Computed values

Compound, Symmetry, Case, expt., Functional, Remark, Result
ordered Ga0.5Al0.5O, R-3m, -, -, r²SCAN+rVV10, -, enthalpy of formation -2.5 eV per atom
Ga2SiSe, Pna21, -, -, r²SCAN, -, atomic volume 23 Å3/atom
tetradymite-type Bi2Te2Se, -, Ag_i center, -, "the study of a defect (r²SCAN+rVV10, against HSE06's band edges)", -, "energy of formation of the defect with the Fermi energy at the gap centre, in the growth limit that favours it 0.28 eV; energy to form the interstitial from its elemental reservoir at a mid-gap Fermi level 0.28 eV"
Cu2CdSiTe2S2, C2, -, -, r²SCAN, -, volumetric mass density 5.25 g/cm^3; signed distance to the hull of all other phases (positive above) 58 meV atom⁻¹; cohesive energy of the solid 3.40 eV per atom
InAl3P4, P-43m, Au on Al's site, -, "r²SCAN, against HSE06's band edges", -, donor energy level below the bottom of the conduction band 1.97 eV; acceptor energy level E_A measured from the top of the valence band 1.04 eV; depth of the defect's deepest level from the nearer band edge 1.04 eV
Ti3Mn2Au, P-3m1, -, -, r²SCAN, -, magnetic moment 0.4 Bohr magnetons per atom
SmFe4Al8, I4/mmm, -, -, r²SCAN, -, enthalpy of formation -0.4 eV per atom
ordered BeGeAs0.5P1.5, C2, Li_i center, -, a hydrogen-like model (on r²SCAN's band mass), a hydrogen-like estimate, "donor level below the CBM (DD-RSH-CAM) 0.04 eV; min(E_T − E_V, E_C − E_T) for the deepest defect level in DD-RSH-CAM 0.04 eV"
Nb3W2Mo4, P-3m1, -, -, r²SCAN, +1.02 eV and +0.77 eV on other faces, C adsorption energy (r2SCAN) 1.40 eV
tetragonal LaC2, -, -, "density 5.35 g/cm³ (α, tetragonal, X-ray)", r²SCAN, -, volumetric mass density 5.26 g/cm^3; signed distance to the hull of all other phases (positive above) -16 meV atom⁻¹; cohesive energy of the solid 6.71 eV per atom; N(E_F) 0.33 per eV per atom
Bi6SeO12, R-3, -, -, r²SCAN+rVV10, -, enthalpy of formation -1.2 eV per atom
(251) Nb4V2Si5 surface, Ibam, -, -, r²SCAN, -, surface energy 2.4 J/m^2
Ba2SrTeO6, Fm-3m, -, -, r²SCAN, -, theoretical lowest direct bandgap 4.30 eV
gamma-TiAl, P4/mmm, -, "TiAl (L1_0, P4/mmm): density 3.89 g/cm³, cohesive energy 4.51 eV per atom", r²SCAN, -, volumetric mass density 3.86 g/cm^3; signed distance to the hull of all other phases (positive above) -22 meV atom⁻¹; cohesive energy of the solid 4.58 eV per atom; N(E_F) 0.76 per eV per atom
LiBiO2, Ibam, -, -, r²SCAN+rVV10, -, magnetic moment 0.0 Bohr magnetons per atom
ordered Mg0.5Hg0.5Te, R3m, -, -, r²SCAN+rVV10, -, volumetric mass density 5.86 g/cm^3; signed distance to the hull of all other phases (positive above) 11 meV atom⁻¹; cohesive energy of the solid 2.48 eV per atom
CsSnSe3, P-1, -, -, r²SCAN+rVV10, -, atomic volume 32 Å3/atom
NiSnO3, R-3, -, -, r²SCAN+U, -, site magnetic moment (max.) 1.71 Bohr magnetons; saturation magnetic polarisation J_s 0.00 T; energy of the lowest non-ferromagnetic order relative to the ferromagnetic state -2 meV per magnetic atom
Bi5O2S5, C2/m, -, -, r²SCAN, -, volumetric mass density 7.45 g/cm^3; signed distance to the hull of all other phases (positive above) 134 meV atom⁻¹; cohesive energy of the solid 3.20 eV per atom; N(E_F) 0.22 per eV per atom
K3Cr(O2)4, I-42m, -, "volume 14.14 Å³/atom (173 K, diffraction)", HSE06, -, atomic volume 15 Å3/atom
Y3InO6, Ibca, -, -, r²SCAN+rVV10, -, volumetric mass density 5.51 g/cm^3; cohesive energy of the solid 6.66 eV per atom
Bi4Ta2O11, P-1, -, Bi4Ta2O11 (phase not stated): density 9.306 g/cm³ (from XRD lattice parameters), r²SCAN, -, volumetric mass density 9.22 g/cm^3; signed distance to the hull of all other phases (positive above) -2 meV atom⁻¹; cohesive energy of the solid 5.41 eV per atom
MgCd2MnTe4, Pmm2, -, -, r²SCAN, -, shear modulus 14 GPa; modulus of elasticity 37 GPa
triclinic KGdMo2O8, -, -, -, r²SCAN+U, -, O vacancy formation energy E_vac at the surface 3.66 eV